We ran DFT-HSE06 on Ni7Pd2La3 (C2/m, #12) and found that its density of electronic states g(E) within roughly 0.4 eV on either side of the Fermi level is 0.406 states/eV per atom. We ran HSEsol on the (100) facet of Rh7V3 (C2/m, #12) (13.3 Å film) (remark: doubtful: it includes the strain energy of another functional's geometry) and found that its specific surface energy is 2.9 J/m2. When V_C[0] in Zr2Mn2CGe2 (I4/mmm, #139) (35-atom cell) is calculated with DFT-r2SCAN, the density of electronic states g(E) within roughly 0.4 eV on either side of the Fermi level is 0.481 states/eV per atom, the spin polarisation near the Fermi level is -22.60 %, the total magnetization of the cell is 33.23 μB and the highest spin moment of any atom is 3.307 μB. When Sn_Sb in Al6As5Sb (R3, #146) (1 in 4) is calculated with B1WC (remark: doubtful), the total magnetization of the cell is 1 μB. We ran DFT-PBEsol on Y_Nb in lithium orthoniobate (I-43m, #217) (1 in 4) and found that its total magnetization of the cell is 2 μB and its highest spin moment of any atom is 0.341 μB. We ran r²SCAN+SOC on Sb_Mg[0] (site 1 of 3) in Sn3Mg4Ba2Sb (P-4m2, #115) (40-atom cell) (remark: doubtful) and found that its density of electronic states g(E) within roughly 0.4 eV on either side of the Fermi level is 0.176 states/eV per atom. We ran N12 on the (10-10) facet of Zn3Au4Y (R-3m, #166) (5.1 Å film) (remark: doubtful: it includes the strain energy of another functional's geometry) and found that its specific surface energy is 1.0 J/m2. We ran MACE-MPA-0 (machine-learned potential) on the (001) facet of scandium tantalate (P21, #4) (15.4 Å film) and found that its specific surface energy is 1.5 J/m2. We ran PET-OMAD-S (machine-learned potential) on Ca_Au[0] in Zn2AuCaGe (I4mm, #107) (25-atom cell, from the pure elements) and found that its E_form is 1.9 eV. When Cd substituting for Mn in YMnCo4 (F-43m) (1 in 4) is calculated with DFT-r2SCAN, the substitution energy E_sub is 0.4 eV. When a sheet of Ge6SnTe8 (R-3, #148) (2 layers) is calculated with DFT-HSE06, the ionisation energy is 5.3 eV. When BaCrP2O7 (P-1) is calculated with GW (G0W0 from r²SCAN), the calculated electronic band gap is 5.4 eV. We ran DFT-r2SCAN on Rh4TiLa2Si3 (C222, #21) and found that its density of electronic states g(E) within roughly 0.4 eV on either side of the Fermi level is 0.648 states/eV per atom. We ran WC on the (001) facet of zirconium fluoride (P21/c, #14) (3.8 Å film) and found that its EA is 5.2 eV. We ran DFT-HSE06 on Mg_Si in Fe5B2Si (I4/mcm, #140) (1 in 4) (remark: doubtful: it includes the strain energy of another functional's geometry) and found that its substitution energy E_sub is 2.6 eV. When V_As[0] (site 1 of 4) in Al6GaAs7 (I-4m2, #119) (28-atom cell, from the pure elements) is calculated with DFT-r2SCAN, the E_form is 3.8 eV. When the (11-20) facet of LaCa4Sr2 (P3m1, #156) (9.7 Å film) is calculated with r²SCAN+SOC, the density of electronic states g(E) within roughly 0.2 eV on either side of the Fermi level is 1.413 states/eV per atom. We ran DFT-r2SCAN on Br_F (site 1 of 5) in VHf2NaF11 (C2/m, #12) (1 in 22) and found that its a-axis lattice constant is 9.305 Å, its length of lattice vector b is 6.696 Å, its c is 7.956 Å, its average distance from the impurity site to the 2 nearest atoms is 2.702 Å and its lattice volume change on a per-atom basis is 1.101 %. We ran DFT-r2SCAN on the (010) facet of FeSeS (P21/c, #14) (8.3 Å film) and found that its ionisation energy is 5.1 eV. We ran DFT-PBEsol on Pt3S2Se2Te2 (C2/m, #12) and found that its E_f is -0.4 eV per atom. When CuPt4 (I4/m, #87) is calculated with DFT-r2SCAN, the a-axis lattice constant is 6.137 Å, the c is 3.885 Å, the density ρ is 19.16 g/cc, the average distance from each atom to its closest neighbor is 2.702 Å and the average bond length from Cu to its 12 closest atoms is 2.739 Å. When tetragonal CaTiO3 (I4/mcm) is calculated with DFT-r2SCAN, the E_f is -3.4 eV per atom. In experiments on CaTiO3 (Pnma), the formation enthalpy is -1661 kJ/mol (298 K, Kubaschewski's thermochemical tables). We ran DFT-r2SCAN on the (100) facet of Cu3Ni4Ti (I4/mmm, #139) (3.6 Å film) and found that its calculated electronic band gap is 0.0 eV. When Se_Te[0] in a sheet of Hf3S2SeTe3 (36-atom cell) is calculated with DFT (LDA), the EA is 5.0 eV.